First-principles data

[revPBE] monoclinic Cu₃Pt [P2/m, #10] (remark: doubtful: it includes the strain energy of another functional's geometry): heat of formation = -0.04 eV per atom; vs observed: Cu3Pt (Pm-3m): formation enthalpy = -0.112 eV per atom